Calculated properties

| compound | symmetry | case | method | remark | result | expt. |
|---|---|---|---|---|---|---|
| AuBe5-type LuCu5 | - | Zn on the Cu site (ZnCu) (16-fold site), 1 in 20 | r2SCAN meta-GGA | - | substitution energy -0.4 eV | - |
| Ti2VCN2 | P-3m1, trigonal | (10-10) facet, 7.8 Å film | GGA-PBE | doubtful | surface energy 2.6 J/m² | - |
| GaAl2BAs4 | Pm, monoclinic | Si on the B site (SiB), 1 in 4 | HSE06+D3(BJ) | doubtful: the run may have ended in a false, metastable or unconverged electronic or spin state | computed widest gap near the Fermi level 0.620 eV; computed gap between filled and empty levels 0.000 eV; net spin moment of the cell 0.000 μB; largest spin moment on one atom 0.000 μB | - |
| ScInGaN3 | Cm, monoclinic | - | GGA-PBEsol | - | mean distance from Ga to its 5 nearest neighbours 2.141 Å | - |
| Ba4HfZrPb2O12 | I4/mmm | - | r2SCAN meta-GGA | doubtful: the cell and its end members may not have kept one structure | energy of mixing from Ba2ZrPbO6 and Ba2HfPbO6 in the P4/mmm structure -0.169 meV/atom | - |
| CuAu-ordered GaAlN2 | - | neutral vacant N site (VN), 32-atom cell, from the pure elements | PET-OMat-S (machine-learned potential) | - | formation energy 3.5 eV | - |
| monoclinic tantalum ditelluride | C2/m, monoclinic | - | GGA-PBEsol | - | formation energy -0.4 eV per atom | - |
| GeSnSiN4 | Pm, monoclinic | - | GGA-PBE | doubtful: it includes the strain energy of another functional's geometry | formation energy -0.2 eV per atom | - |
| Al2PAs | Pmn2_1, orthorhombic | (100) facet, 5.9 Å film | HSEsol | - | electron affinity 5.0 eV | - |
| MgZnO2 | P-6m2 | - | DFT-LDA | - | volume 11 Å³ per atom | - |
| InGaSb2 | P3m1 | (11-20) surface, 6.7 Å film | PBE+D3(BJ) | - | ionization potential 4.8 eV | - |
| Rb8Se3S | Pm-3m, cubic | - | GGA-PBE | - | mean electronic relative permittivity 3.302; long-wavelength refractive index (mean over directions) 1.817; birefringence (extraordinary less ordinary index) 0.000 | - |
| Si6GeC3Sn2 | P1, triclinic | - | GGA-PBE | doubtful: it includes the strain energy of another functional's geometry | energy of mixing from Si3Ge2Sn and Si3C2Sn in the Cm structure 67.34 meV/atom | - |
| α-germanium selenide | - | 2D form, 4 layers | HSE06@PBE | - | computed band gap 1.3 eV | GeSe (Pnma): band gap = 1.26 eV (nanostructure, 4 layers, diffuse reflectance) |
| face-centered cubic silver | - | (111) facet, 14.4 Å film | r2SCAN meta-GGA | - | density of states within about 0.2 eV of the Fermi level 0.281 states/eV per atom | - |
| K4ICl3 | Pm-3m, cubic | neutral vacant K site (VK) (next to 4 Cl and 2 I), 32-atom cell | r2SCAN meta-GGA | - | computed widest gap near the Fermi level 3.591 eV; computed gap between filled and empty levels 0.899 eV | - |
| GeH (germanium monohydride) | - | neutral vacant Ge site (VGe) in a sheet, 36-atom cell, Ge-rich | MACE-MPA-0 (machine-learned potential) | - | formation energy 1.0 eV | - |
| WTaS3Se | P3m1, trigonal | neutral S on the W site (SW), 24-atom cell, from the pure elements | r²SCAN+D3(BJ) | - | formation energy 5.8 eV | - |
| BaSrOI2 | Ima2 | - | GGA-PBE | doubtful | hole mass (harmonic mean over directions) 1.492 m_e | - |
| PtIn2 | Fm-3m | (111) surface, 3.7 Å film | SevenNet-l3i5 (machine-learned potential) | - | surface energy 0.6 J/m² | - |
| Pb2ZrRuO6 | I4/m, tetragonal | - | GGA-PBEsol | - | net magnetic moment 0.2 μB per atom | - |
| rock-salt hafnium nitride | Fm-3m, cubic | (110) facet, 9.5 Å film | GGA-PBEsol | - | density of states within about 0.2 eV of the Fermi level 0.400 states/eV per atom | - |
| HfZr5N4 | Pm, monoclinic | - | PET-MAD-S 1.6 (machine-learned potential) | - | formation energy -1.6 eV per atom | - |
| Mg4Zn3O7 | C2/m | - | r²SCAN+D3(BJ)-ATM | - | hole mass (harmonic mean over directions) 1.422 m_e | - |
| RuIrGeSi | P4mm, tetragonal | (110) facet, 10.3 Å film | DFT-LDA | - | density of states within about 0.2 eV of the Fermi level 0.505 states/eV per atom | - |
| Rb2Cd8As5P | Pm, monoclinic | - | GGA-PBE | - | mean distance from As to its 4 nearest neighbours 2.763 Å; mean distance from P to its 4 nearest neighbours 2.622 Å | - |
| Hf3Si3N8 | Imm2, orthorhombic | - | GGA-PBEsol | - | formation energy -1.2 eV per atom | - |
| Ru2Rh3CoAl6 | Pmmm, orthorhombic | Fe on the Rh site (FeRh) (8-fold site), 16.7% Fe | PW91 | - | density of states within about 0.4 eV of the Fermi level 0.429 states/eV per atom | - |
| Bi2Sb6SeSTe10 | Pm, monoclinic | - | PBE+D3(BJ) | - | formation energy -0.2 eV per atom | - |
| TiPt2S2Se4 | P3m1, trigonal | - | GFN1-xTB (tight binding) | - | density of states within about 0.4 eV of the Fermi level 0.840 states/eV per atom | - |
| GeSi3 | Cmcm, orthorhombic | - | GGA-PBE | - | volume 21 Å³ per atom | - |
| zinc-blende GaN | F-43m | (110) surface, 11.0 Å film | PBEsol+D3(BJ) | - | computed band gap 1.7 eV | bulk GaN (β, F-43m): band gap = 3.23 eV (300 K, direct) |